Computed values

Formula & Symmetry & Case & Functional & Remark & Result & experiment \\
\hline
rhombohedral Bi₂Te₂Se & R3̄m & sheet, number of layers: 2 & PBE+D3 & - & E_vac − E_VBM 5.09 eV & - \\
hexagonal MgCo₆P₄ & P6̄m2 & - & r2SCAN & - & volume 11.1 A^3/atom & volume = 11.62 Å³/atom (diffraction) \\
tetragonal LaPd₂Al₂ & P4/nmm & - & revPBE & doubtful: it includes the strain energy of another functional's geometry & enthalpy of formation -0.84 eV/atom & - \\
orthorhombic RuIrO₄ (010) & Cmmm & 9.5 Å slab & LDA & - & DOS near EF (about ±0.2 eV) 0.562 states/eV per atom & - \\
trigonal PtSTe & P3̄m1 & chlorine at the tellurium position, sublattice concentration 1/8 & rev-vdW-DF2 & - & DOS near EF (about ±0.4 eV) 0.391 states/eV per atom & - \\
orthorhombic AgCuO₄ (110) & Imma & 8.1 Å slab & PBEsol & - & mean distance to the closest neighbouring atom 1.827 angstrom; vertical distance between the film's topmost and bottommost nuclei 6.840 angstrom; shortest interatomic distance 1.268 angstrom & - \\
tetragonal BaZnPF (100) & P4/nmm & 4.2 Å slab & RPBE & - & calculated bandgap 1.26 eV & - \\
cubic CuInAl (110) & F4̄3m & 4.3 Å slab & PBE & - & surface energy σ 0.80 J/m2 & - \\